Simulation summary

1. ordered Si₀.₅Sn₀.₅ (No. 225): PET-MAD-S 1.6 (machine-learned potential) shear modulus (Hill average) 22.70 GPa, Young's modulus (Hill average) 60.41 GPa, energy relative to the P3m1 structure 330.5 meV/atom, Poisson's ratio (Hill average) 0.331, longitudinal speed of sound in a polycrystal 4.081 km/s, transverse speed of sound in a polycrystal 2.052 km/s
2. ZrNb₃Si₂Ge₂ (No. 25): PET-OMat-S (machine-learned potential) (remark: doubtful: it relaxed to a cell whose proportions differ from the given one's by over 8%) shear modulus (Hill average) 48.49 GPa, Young's modulus (Hill average) 130.5 GPa
3. ordered Sc₀.₇₅Ga₀.₂₅N (No. 123): PBEsol shear modulus (Hill average) 150.4 GPa, Young's modulus (Hill average) 364.7 GPa, elastic constant C11 424.5 GPa, elastic constant C12 76.93 GPa, elastic constant C13 128.4 GPa, elastic constant C33 383.7 GPa
4. Mn₂NiZnAl₄ (No. 47): SevenNet-0 (machine-learned potential) shear modulus (Hill average) 42.25 GPa, Young's modulus (Hill average) 114.2 GPa, Poisson's ratio (Hill average) 0.352, longitudinal speed of sound in a polycrystal 5.917 km/s, transverse speed of sound in a polycrystal 2.830 km/s, elastic Debye temperature 398.4 K
5. SrTiNi₂Bi₂ (No. 160): PET-OMat-S (machine-learned potential) shear modulus (Hill average) 33.17 GPa, Young's modulus (Hill average) 84.16 GPa, elastic constant C11 120.8 GPa, elastic constant C12 44.22 GPa, elastic constant C13 38.76 GPa, elastic constant C33 75.96 GPa
6. MoReC₂S₂ (No. 10): SevenNet-l3i5 (machine-learned potential) shear modulus (Hill average) 72.45 GPa, Young's modulus (Hill average) 192.9 GPa
7. Ti5C2N3 (C2/m): PET-OMat-S (machine-learned potential) shear modulus (Hill average) 183.1 GPa, Young's modulus (Hill average) 440.7 GPa, Poisson's ratio (Hill average) 0.203, longitudinal speed of sound in a polycrystal 9.768 km/s, transverse speed of sound in a polycrystal 5.962 km/s, elastic Debye temperature 914.7 K; vs experimental value: Ti5C2N3 (alloy, Fm-3m): Young's modulus 459 GPa (298 K, sound velocity), Poisson's ratio 0.212 (298 K, sound velocity); TiC0.40N0.60 (rocksalt (B1), Fm-3m): shear modulus 200 GPa (ceramic, 300 K, surface Brillouin scattering)
8. ZrNb₂TaN₄ (No. 8): MACE-MPA-0 (machine-learned potential) shear modulus (Hill average) 137.9 GPa, Young's modulus (Hill average) 363.9 GPa, Poisson's ratio (Hill average) 0.319, longitudinal speed of sound in a polycrystal 7.421 km/s, transverse speed of sound in a polycrystal 3.823 km/s, elastic Debye temperature 567.9 K
9. HgCuAl₂O₄ (No. 187): SevenNet-l3i5 (machine-learned potential) shear modulus (Hill average) 48.33 GPa, Young's modulus (Hill average) 129.5 GPa, elastic constant C11 271.5 GPa, elastic constant C12 109.0 GPa, elastic constant C13 37.77 GPa, elastic constant C33 300.0 GPa
10. In₃NPAs (No. 156): SevenNet-l3i5 (machine-learned potential) shear modulus (Hill average) 26.53 GPa, Young's modulus (Hill average) 69.65 GPa, elastic constant C11 93.01 GPa, elastic constant C12 41.92 GPa, elastic constant C13 42.82 GPa, elastic constant C33 119.9 GPa
11. ordered W₀.₅Mo₀.₅ (No. 65): MACE-MPA-0 (machine-learned potential) shear modulus (Hill average) 132.5 GPa, Young's modulus (Hill average) 351.8 GPa, energy relative to the Cmme structure 5.61 meV/atom, Poisson's ratio (Hill average) 0.327, longitudinal speed of sound in a polycrystal 5.933 km/s, transverse speed of sound in a polycrystal 3.007 km/s
12. Sc2Zn2CP2 (P-6m2): PET-OMAD-S (machine-learned potential) shear modulus (Hill average) 47.05 GPa, Young's modulus (Hill average) 121.7 GPa, elastic constant C11 156.7 GPa, elastic constant C12 82.86 GPa, elastic constant C13 36.81 GPa, elastic constant C33 264.4 GPa
13. Pb₃Ge₅ (No. 8): PET-MAD-S 1.6 (machine-learned potential) shear modulus (Hill average) 22.06 GPa, Young's modulus (Hill average) 57.40 GPa
14. Ni4TiAl3 (Im-3m), on the lattice of Ni4Al3Sn: PET-OMat-S (machine-learned potential) shear modulus (Hill average) 52.33 GPa, Young's modulus (Hill average) 137.7 GPa, elastic constant C11 164.2 GPa, elastic constant C12 105.2 GPa, elastic constant C44 76.79 GPa, Poisson's ratio (Hill average) 0.316
15. CrCoB₈ (No. 12): PET-OMat-S (machine-learned potential) shear modulus (Hill average) 201.8 GPa, Young's modulus (Hill average) 482.5 GPa, Poisson's ratio (Hill average) 0.195, longitudinal speed of sound in a polycrystal 10.98 km/s, transverse speed of sound in a polycrystal 6.758 km/s, elastic Debye temperature 1138 K
16. Ag11CuSn4 (Amm2): PET-OMat-S (machine-learned potential) shear modulus (Hill average) 15.53 GPa, Young's modulus (Hill average) 43.51 GPa
17. SnSi3 (R3m): PBEsol shear modulus (Hill average) 47.06 GPa, Young's modulus (Hill average) 116.2 GPa, elastic constant C11 141.2 GPa, elastic constant C12 41.56 GPa, elastic constant C13 34.30 GPa, elastic constant C33 154.0 GPa
18. ordered Ta₀.₅Nb₀.₅ (No. 221): MACE-MPA-0 (machine-learned potential) shear modulus (Hill average) 20.15 GPa, Young's modulus (Hill average) 58.19 GPa, elastic constant C11 230.2 GPa, elastic constant C12 145.7 GPa, elastic constant C44 11.65 GPa, Poisson's ratio (Hill average) 0.444
19. PbPd3Se4 (Pmmm): MACE-MPA-0 (machine-learned potential) shear modulus (Hill average) 12.34 GPa, Young's modulus (Hill average) 34.59 GPa
20. InGaSe3 (P63/mmc): PBE (remark: doubtful) shear modulus (Hill average) 16.48 GPa, Young's modulus (Hill average) 44.89 GPa, elastic constant C11 74.22 GPa, elastic constant C12 59.28 GPa, elastic constant C13 30.82 GPa, elastic constant C33 98.55 GPa
21. Ba₄BiAs (No. 63): PET-OMAD-S (machine-learned potential) shear modulus (Hill average) 13.26 GPa, Young's modulus (Hill average) 33.71 GPa
22. ordered Ta₀.₅Nb₀.₅Sb (No. 44): PBEsol (remark: doubtful) shear modulus (Hill average) 52.88 GPa, Young's modulus (Hill average) 141.2 GPa, Poisson's ratio (Hill average) 0.335, longitudinal speed of sound in a polycrystal 4.531 km/s, transverse speed of sound in a polycrystal 2.257 km/s, elastic Debye temperature 274.6 K
23. cubic calcium titanium trioxide: r2SCAN shear modulus (Hill average) 116.2 GPa, Young's modulus (Hill average) 290.8 GPa, elastic constant C11 376.0 GPa, elastic constant C12 104.5 GPa, elastic constant C44 104.7 GPa; vs experimental value: CaTiO3 (perovskite, Pnma): shear modulus 104 GPa (isotropic aggregate)
24. CuCd₂Al (No. 6): MACE-MPA-0 (machine-learned potential) shear modulus (Hill average) 16.78 GPa, Young's modulus (Hill average) 45.91 GPa, Poisson's ratio (Hill average) 0.368, longitudinal speed of sound in a polycrystal 3.377 km/s, transverse speed of sound in a polycrystal 1.544 km/s, elastic Debye temperature 195.6 K
25. ZrSi₅N₈ (No. 82): PET-OMat-S (machine-learned potential) (remark: doubtful: the cell is unstable against strain in DFT) shear modulus (Hill average) 77.20 GPa, Young's modulus (Hill average) 207.2 GPa, elastic constant C11 277.5 GPa, elastic constant C12 232.8 GPa, elastic constant C13 171.5 GPa, elastic constant C33 271.3 GPa
26. Si (elemental silicon) (No. 206): vdW-DF-C09 shear modulus (Hill average) 59.38 GPa, Young's modulus (Hill average) 144.4 GPa, energy relative to the Cmcm structure -4.66 meV/atom, Poisson's ratio (Hill average) 0.216, Vickers hardness (empirical estimate) 8.967 GPa, longitudinal speed of sound in a polycrystal 8.079 km/s; vs experimental value: Si (Fd-3m): shear modulus 63.7 GPa (300 K), Young's modulus 163 GPa (single crystal, listed for {111} crack plane), Poisson's ratio 0.23 (substrate, approximate), microindentation hardness 1150 kgf/mm², or 11.28 GPa, longitudinal speed of sound 8.43 km/s (approximate)
27. Sn₂Ge₃SiN₈ (No. 8): PET-OMAD-S (machine-learned potential) shear modulus (Hill average) 141.6 GPa, Young's modulus (Hill average) 346.9 GPa
28. PbSr₃F₈ (No. 12): PET-MAD-S 1.6 (machine-learned potential) shear modulus (Hill average) 33.09 GPa, Young's modulus (Hill average) 86.45 GPa, Poisson's ratio (Hill average) 0.306, longitudinal speed of sound in a polycrystal 4.765 km/s, transverse speed of sound in a polycrystal 2.518 km/s, elastic Debye temperature 329.2 K
29. YNbO4 (Imm2): SevenNet-l3i5 (machine-learned potential) shear modulus (Hill average) 17.35 GPa, Young's modulus (Hill average) 49.06 GPa, Poisson's ratio (Hill average) 0.414, longitudinal speed of sound in a polycrystal 6.260 km/s, transverse speed of sound in a polycrystal 2.403 km/s, elastic Debye temperature 286.8 K
30. Al2AgCuCl8 (P-4): SevenNet-l3i5 (machine-learned potential) shear modulus (Hill average) 3.01 GPa, Young's modulus (Hill average) 8.07 GPa, elastic constant C11 11.18 GPa, elastic constant C12 4.20 GPa, elastic constant C13 9.68 GPa, elastic constant C33 18.10 GPa
31. Mn₂ZnCuIn₈ (No. 89): MACE-MPA-0 (machine-learned potential) shear modulus (Hill average) 20.71 GPa, Young's modulus (Hill average) 54.89 GPa, elastic constant C11 75.13 GPa, elastic constant C12 44.62 GPa, elastic constant C13 37.50 GPa, elastic constant C33 81.55 GPa
32. TiGeO₄ (No. 65), on the lattice of SnGeO4: PBEsol shear modulus (Hill average) 106.7 GPa, Young's modulus (Hill average) 261.5 GPa, Poisson's ratio (Hill average) 0.225, longitudinal speed of sound in a polycrystal 7.967 km/s, transverse speed of sound in a polycrystal 4.746 km/s